Computed values

Calculations on TaTiSi2 (R-3m, no. 166) with r2SCAN yield an atomic volume of 16.7 A^3/atom.
With PBEsol, we obtain for copper indium sulfide (Aem2, no. 39) (remark: doubtful: it relaxed to a cell whose proportions differ from the given one's by over 8%) an atomic volume of 20.8 A^3/atom. Experiment gives CuInS2 (I-42d) a volume of 21.04 Å³/atom (diffraction).
Calculations on SrPbHf2O6 (Imm2) with MACE-MPA-0 (machine-learned potential) yield an atomic volume of 14.1 A^3/atom.
With PBEsol, we obtain for ZrCoGe (Pnma, no. 62) (+2% strain applied along the [010] axis) an atomic volume of 15.1 A^3/atom.
With HSE06, we obtain for Ru4CoIr7 (C2) (-2.4% uniaxial strain along [010]) an atomic volume of 13.2 A^3/atom.
With PBEsol, we obtain for IrAl (P2_13, no. 198) an atomic volume of 13.9 A^3/atom.
With PET-OMAD-S (machine-learned potential), we obtain for AgCu (P4/mmm, no. 123) (-2% strain applied along the [100] axis) an atomic volume of 14.0 A^3/atom.
With BEEF-vdW, we obtain for Y2Mo2C3 (C2/m, no. 12) an atomic volume of 14.9 A^3/atom.
With BEEF-vdW, we obtain for SrAu4Sn (F-43m, no. 216) an atomic volume of 22.9 A^3/atom.
Calculations on Fe2Pd (P-3m1) with HSE06 yield an atomic volume of 13.9 A^3/atom.
Calculations on Zr4GaSiC2 (P-6m2) (+2.4% biaxial strain in the (10-10) plane) with r2SCAN yield an atomic volume of 17.2 A^3/atom.
With PET-OMat-S (machine-learned potential), we obtain for Fe5Pt4Ni (P4/mmm, no. 123) (-0.75% strain applied along the [001] axis) an atomic volume of 12.9 A^3/atom.